Simulation summary

| compound | symmetry | functional | mean atomic volume [Å^3/atom] | experimental value |
|---|---|---|---|---|
| ScPO4 | Cmcm | SevenNet-l3i5 (machine-learned potential) | 12 | ScPO4 (I41/amd): volume = 10.43 Å³/atom (diffraction) |
| C$_{8}$Mo$_{5}$Nb$_{2}$Ta | Pm | DFT-r2SCAN | 11 | - |